Relaxed structures from a DFT study of Ce on Ga's site in Ga2O3 (C2/m); octahedral Ga site

They can include metastable forms, forms that only their symmetry keeps from distorting, and reference structures, such as a clean host or a free molecule. Many lattices were held, and may come from another functional.

A supercell with the defect (1 Ce, 35 Ga and 54 O atoms, charge +1), relaxed in r2SCAN:
90
Lattice="0 9.1397 0 7.5287 4.5699 -5.651 -10.8849 0 -5.6579" pbc="T T T"
O -3.683 6.118 -9.921
O -3.657 9.139 -9.912
O -3.682 12.158 -9.922
Ga -2.763 4.568 -9.641
Ga -2.652 7.621 -9.642
Ga -2.651 10.657 -9.642
O -5.926 4.57 -9.099
O -5.948 7.614 -9.1
O 0.249 9.139 -9.098
O -5.947 10.665 -9.099
O 0.147 6.329 -8.96
O 0.151 11.949 -8.96
O -2.131 4.569 -7.902
O -2.211 7.626 -7.861
O -2.209 10.652 -7.861
Ga -5.42 7.591 -7.352
Ga -5.421 10.688 -7.351
Ga -5.44 4.57 -7.333
Ga 0.706 9.139 -7.322
O 1.684 4.57 -7.209
Ga 0.723 6.152 -7.205
Ga 0.724 12.127 -7.205
O -4.429 3.062 -7.037
O -4.429 6.077 -7.037
O 1.732 7.647 -6.983
O -4.492 9.14 -6.972
O 1.733 10.631 -6.983
Ga -8.725 1.551 -6.741
Ga -2.517 3.051 -6.72
Ga -8.717 4.569 -6.709
Ga 3.614 4.568 -6.695
Ga -2.517 6.087 -6.72
Ga -8.724 7.588 -6.742
Ga 3.627 7.635 -6.672
Ga -2.542 9.139 -6.701
Ga 3.628 10.64 -6.673
O -6.794 1.647 -6.065
O -6.793 7.492 -6.065
O -0.64 3.052 -5.981
O -6.778 4.569 -6.021
O 5.495 4.569 -5.989
O -0.639 6.084 -5.98
O 5.491 7.623 -5.982
O -0.629 9.139 -6.02
O 5.491 10.655 -5.982
O -8.853 3.054 -5.309
O -2.705 4.569 -5.316
O -8.853 6.085 -5.309
O 3.412 6.074 -5.3
O -2.654 7.594 -5.327
O -8.981 9.139 -5.343
O 3.445 9.139 -5.278
O -2.655 10.682 -5.327
O 3.412 12.204 -5.301
Ga -6.933 3.119 -4.639
Ga -0.839 4.57 -4.582
Ga -6.932 6.019 -4.64
Ga 5.3 6.095 -4.604
Ga -0.791 7.623 -4.607
Ga 5.329 9.14 -4.588
Ga -0.791 10.656 -4.607
Ga 5.3 12.184 -4.605
Ce -6.892 9.139 -4.444
O -5.009 3.017 -4.26
O 1.087 4.569 -4.34
O -5.009 6.116 -4.261
O 1.104 7.619 -4.258
O 1.104 10.657 -4.258
O -4.754 9.136 -4.209
Ga 2.083 3.055 -3.989
Ga -4.034 4.567 -3.987
Ga 2.084 6.082 -3.989
Ga 2.112 9.139 -3.973
Ga -3.865 1.589 -3.938
Ga -3.864 7.545 -3.938
O -1.199 9.14 -3.453
O -1.204 3.038 -3.445
O -1.205 6.102 -3.445
O -3.51 1.542 -2.155
O 2.534 3.067 -2.216
O -3.543 4.567 -2.211
O 2.535 6.071 -2.217
O -3.509 7.593 -2.155
O 2.567 9.139 -2.185
Ga -0.735 3.049 -1.667
Ga -0.735 6.091 -1.668
Ga -0.723 9.14 -1.672
O 0.265 1.53 -1.396
O 0.266 4.57 -1.391
O 0.265 7.61 -1.397

A supercell with the defect (1 Ce, 63 Ga and 96 O atoms, charge +1), relaxed in r2SCAN:
160
Lattice="0 -12.1863 0 10.8849 0 5.6579 -2.7817 -6.0931 11.3065" pbc="T T T"
O -0.322 -10.633 1.38
O -0.289 -7.613 1.384
O -0.289 -4.574 1.384
O -0.322 -1.554 1.38
Ga 0.586 -12.187 1.675
Ga 0.709 -9.131 1.671
Ga 0.71 -6.093 1.669
Ga 0.709 -3.055 1.671
O 3.587 -7.574 2.214
O 3.587 -4.613 2.214
O 3.514 -10.412 2.35
O 3.514 -1.776 2.35
O 1.217 -12.186 3.414
O 1.182 -6.092 3.447
O 1.161 -9.139 3.451
O 1.16 -3.047 3.451
Ga 4.051 -7.6 3.99
Ga 4.051 -4.588 3.99
O 5.019 -12.187 4.109
Ga 4.065 -10.595 4.114
Ga 4.065 -1.594 4.114
O 5.076 -9.097 4.327
O 5.06 -6.094 4.288
O 5.076 -3.091 4.328
Ga 0.816 -13.708 4.599
Ga 6.964 -12.187 4.617
Ga 0.816 -10.664 4.6
Ga 6.977 -9.112 4.638
Ga 0.82 -7.615 4.604
Ga 6.969 -6.094 4.616
Ga 0.82 -4.57 4.604
Ga 6.977 -3.075 4.638
O 2.696 -13.708 5.338
O 8.848 -12.186 5.311
O 2.696 -10.664 5.337
O 8.848 -9.129 5.317
O 2.712 -7.621 5.295
O 8.849 -6.093 5.31
O 2.712 -4.565 5.295
O 8.848 -3.057 5.317
O 0.646 -12.186 6
O 6.765 -10.677 6.011
O 0.651 -9.143 6.009
O 6.795 -7.609 6.022
O 0.659 -6.093 6.009
O 6.795 -4.578 6.022
O 0.651 -3.043 6.009
O 6.765 -1.51 6.011
Ga 2.517 -12.186 6.735
Ga 8.658 -10.655 6.707
Ga 2.526 -9.137 6.716
Ga 8.687 -7.611 6.717
Ga 2.546 -6.093 6.685
Ga 8.687 -4.576 6.717
Ga 2.527 -3.049 6.716
Ga 8.658 -1.531 6.707
O -1.691 -13.708 7.019
O 4.45 -12.186 6.981
O -1.691 -10.665 7.019
O 4.442 -9.143 7.044
O -1.666 -7.609 7.043
O 4.446 -6.093 7.041
O -1.666 -4.577 7.043
O 4.443 -3.042 7.044
Ga -0.69 -15.223 7.307
Ga 5.442 -13.706 7.335
Ga -0.697 -12.186 7.311
Ga 5.441 -10.665 7.335
Ga -0.69 -9.149 7.306
Ga 5.448 -7.618 7.315
Ga -0.658 -6.093 7.333
Ga 5.447 -4.568 7.315
O 2.172 -13.712 7.88
O 8.327 -12.186 7.863
O 2.172 -10.661 7.88
O 8.303 -9.136 7.868
O 2.176 -7.61 7.857
O 8.327 -6.093 7.872
O 2.176 -4.576 7.857
O 8.303 -3.051 7.868
O -0.237 -15.213 9.086
O 5.931 -13.7 9.1
O -0.225 -12.186 9.088
O 5.931 -10.672 9.099
O -0.237 -9.16 9.086
O 5.907 -7.611 9.093
O -0.209 -6.093 9.124
O 5.907 -4.575 9.093
Ga 2.67 -13.707 9.645
Ga 8.781 -12.186 9.644
Ga 2.67 -10.665 9.645
Ga 8.812 -9.145 9.634
Ga 2.68 -7.638 9.615
Ga 8.811 -6.093 9.641
Ga 2.68 -4.548 9.615
Ga 8.812 -3.041 9.634
O 3.671 -15.222 9.935
O 9.8 -13.697 9.918
O 3.666 -12.186 9.917
O 9.801 -10.675 9.918
O 3.671 -9.15 9.936
O 9.797 -7.619 9.938
O 9.797 -4.567 9.938
O 3.621 -6.093 9.984
Ga -0.618 -16.722 10.225
Ga 5.591 -15.227 10.249
Ga -0.597 -13.698 10.247
Ga -0.597 -10.675 10.247
Ga 5.591 -9.145 10.249
Ga -0.618 -7.651 10.225
Ga 5.571 -12.186 10.271
Ga 5.572 -6.093 10.253
O 1.312 -16.634 10.904
O 7.48 -15.223 10.945
O 1.324 -13.686 10.947
O 1.324 -10.687 10.947
O 7.48 -9.15 10.945
O 1.312 -7.739 10.904
O 7.473 -6.093 10.945
O 7.455 -12.186 10.954
O 5.45 -7.639 11.634
O -0.88 -6.093 11.628
O 5.45 -4.548 11.634
O -0.742 -15.222 11.658
O 5.402 -13.71 11.661
O -0.745 -12.186 11.651
O 5.402 -10.662 11.661
O -0.742 -9.151 11.658
Ga 1.17 -15.127 12.333
Ga 1.16 -12.187 12.341
Ga 1.17 -9.247 12.333
Ga 7.328 -7.615 12.335
Ga 7.328 -4.571 12.335
Ga 7.286 -13.709 12.353
Ga 7.287 -10.664 12.353
Ce 1.201 -6.094 12.532
O 3.092 -15.251 12.708
O 3.076 -12.187 12.676
O 3.092 -9.123 12.709
O 3.345 -6.094 12.75
Ga 4.233 -16.685 13.019
Ga 4.076 -13.702 12.982
Ga 4.076 -10.672 12.982
Ga 4.234 -7.689 13.02
O 6.912 -15.242 13.503
O 6.923 -12.186 13.511
O 6.912 -9.13 13.503
O 6.914 -6.093 13.5
O 4.574 -16.733 14.807
O 4.552 -13.704 14.757
O 4.552 -10.67 14.757
O 4.575 -7.64 14.807
Ga 7.375 -15.225 15.285
Ga 7.385 -12.186 15.291
Ga 7.375 -9.147 15.285
Ga 7.381 -6.093 15.283
O 8.371 -16.749 15.564
O 8.381 -13.709 15.576
O 8.381 -10.663 15.576
O 8.371 -7.624 15.564

A supercell with the defect (1 Ce, 35 Ga and 54 O atoms, charge +1), relaxed in HSE06:
90
Lattice="0 9.1259 0 7.529 4.563 -5.6313 -10.8985 0 -5.6559" pbc="T T T"
O -3.69 6.11 -9.91
O -3.663 9.126 -9.902
O -3.69 12.141 -9.911
Ga -2.782 4.563 -9.627
Ga -2.668 7.61 -9.629
Ga -2.668 10.642 -9.629
O -5.914 4.563 -9.081
O -5.936 7.604 -9.084
O 0.265 9.126 -9.073
O -5.935 10.649 -9.083
O 0.172 6.304 -8.944
O 0.175 11.949 -8.944
O -2.161 4.563 -7.892
O -2.233 7.613 -7.852
O -2.232 10.639 -7.852
Ga -5.439 4.563 -7.318
Ga -5.42 7.581 -7.34
Ga 0.713 9.126 -7.3
Ga -5.42 10.672 -7.34
O 1.679 4.564 -7.164
Ga 0.727 6.141 -7.186
Ga 0.728 12.112 -7.185
O -4.438 3.057 -7.024
O -4.438 6.07 -7.024
O 1.728 7.635 -6.964
O -4.498 9.126 -6.964
O 1.728 10.618 -6.963
Ga -8.739 1.551 -6.745
Ga -2.524 3.046 -6.71
Ga -8.727 4.563 -6.706
Ga 3.615 4.562 -6.68
Ga -2.524 6.079 -6.71
Ga -8.738 7.575 -6.744
Ga 3.625 7.624 -6.662
Ga -2.543 9.126 -6.694
Ga 3.626 10.626 -6.662
O -6.802 1.638 -6.067
O -6.801 7.489 -6.067
O -0.644 3.047 -5.979
O -6.785 4.563 -6.021
O 5.495 4.563 -5.982
O -0.644 6.078 -5.978
O 5.489 7.612 -5.977
O -0.633 9.126 -6.017
O 5.489 10.64 -5.977
O -8.858 3.049 -5.298
O -2.705 4.562 -5.299
O -8.858 6.077 -5.298
O 3.417 6.066 -5.277
O -2.658 7.586 -5.307
O -8.987 9.126 -5.331
O 3.447 9.126 -5.257
O -2.658 10.664 -5.306
O 3.417 12.186 -5.277
Ga -6.937 3.117 -4.634
Ga -0.838 4.563 -4.572
Ga -6.936 6.009 -4.634
Ga 5.304 6.087 -4.588
Ga -0.792 7.611 -4.594
Ga 5.333 9.126 -4.574
Ga -0.793 10.641 -4.594
Ga 5.304 12.166 -4.588
Ce -6.912 9.126 -4.458
O -5.011 3.017 -4.264
O 1.089 4.562 -4.327
O -5.01 6.106 -4.265
O 1.105 7.607 -4.254
O 1.105 10.643 -4.254
O -4.784 9.124 -4.207
Ga 2.078 3.051 -3.984
Ga -4.043 4.561 -3.988
Ga 2.078 6.074 -3.984
Ga 2.104 9.125 -3.972
Ga -3.888 1.581 -3.942
Ga -3.887 7.541 -3.942
O -1.182 3.036 -3.435
O -1.183 6.09 -3.435
O -1.177 9.126 -3.442
O -3.535 1.54 -2.164
O 2.52 3.064 -2.215
O -3.564 4.562 -2.216
O 2.52 6.062 -2.215
O -3.534 7.584 -2.164
O 2.547 9.125 -2.186
Ga -0.725 3.046 -1.662
Ga -0.725 6.081 -1.662
Ga -0.713 9.126 -1.665
O 0.266 1.529 -1.389
O 0.268 4.563 -1.381
O 0.266 7.598 -1.389

A supercell with the defect (1 Ce, 35 Ga and 54 O atoms, charge +1), relaxed in PBEsol:
90
Lattice="0 9.148 0 7.5225 4.574 -5.6366 -10.8866 0 -5.6577" pbc="T T T"
O -3.686 6.126 -9.909
O -3.658 9.148 -9.902
O -3.686 12.17 -9.91
Ga -2.772 4.574 -9.629
Ga -2.657 7.628 -9.631
Ga -2.657 10.668 -9.631
O -5.935 4.575 -9.09
O -5.959 7.623 -9.091
O 0.238 9.149 -9.084
O -5.957 10.676 -9.091
O 0.135 6.331 -8.947
O 0.141 11.967 -8.947
O -2.127 4.573 -7.895
O -2.206 7.632 -7.854
O -2.203 10.664 -7.854
Ga -5.436 4.575 -7.327
Ga -5.417 7.6 -7.348
Ga 0.708 9.149 -7.312
Ga -5.418 10.698 -7.348
O 1.683 4.575 -7.206
Ga 0.723 6.157 -7.196
Ga 0.725 12.141 -7.195
O -4.43 3.065 -7.031
O -4.43 6.085 -7.031
O 1.729 7.654 -6.974
O -4.491 9.149 -6.97
O 1.73 10.642 -6.974
Ga -8.725 1.552 -6.744
Ga -2.518 3.054 -6.717
Ga -8.713 4.573 -6.71
Ga 3.612 4.573 -6.687
Ga -2.518 6.093 -6.717
Ga -8.724 7.595 -6.743
Ga 3.625 7.642 -6.666
Ga -2.541 9.148 -6.699
Ga 3.626 10.651 -6.666
O -6.791 1.643 -6.061
O -6.79 7.506 -6.06
O -0.64 3.055 -5.972
O -6.776 4.574 -6.018
O 5.493 4.573 -5.976
O -0.639 6.089 -5.971
O 5.489 7.63 -5.969
O -0.629 9.147 -6.012
O 5.489 10.665 -5.969
O -8.85 3.055 -5.31
O -2.705 4.574 -5.313
O -8.849 6.094 -5.31
O 3.409 6.081 -5.292
O -2.656 7.603 -5.323
O -8.983 9.149 -5.344
O 3.443 9.148 -5.269
O -2.657 10.691 -5.322
O 3.409 12.216 -5.293
Ga -6.929 3.121 -4.634
Ga -0.84 4.574 -4.572
Ga -6.928 6.028 -4.634
Ga 5.298 6.102 -4.591
Ga -0.792 7.63 -4.597
Ga 5.327 9.149 -4.575
Ga -0.792 10.666 -4.597
Ga 5.298 12.196 -4.591
Ce -6.902 9.149 -4.448
O -5.007 3.021 -4.256
O 1.088 4.573 -4.337
O -5.006 6.121 -4.257
O 1.104 7.627 -4.25
O -4.766 9.144 -4.213
O 1.104 10.667 -4.25
Ga 2.079 3.058 -3.983
Ga -4.035 4.571 -3.984
Ga 2.08 6.088 -3.983
Ga 2.109 9.147 -3.967
Ga -3.873 1.586 -3.938
Ga -3.872 7.556 -3.939
O -1.211 3.042 -3.441
O -1.212 6.108 -3.441
O -1.206 9.149 -3.449
O -3.5 1.543 -2.159
O 2.544 3.069 -2.214
O -3.531 4.572 -2.212
O 2.544 6.077 -2.214
O -3.5 7.601 -2.159
O 2.574 9.147 -2.181
Ga -0.729 3.053 -1.667
Ga -0.729 6.096 -1.668
Ga -0.718 9.149 -1.671
O 0.267 1.532 -1.396
O 0.27 4.575 -1.392
O 0.267 7.617 -1.396
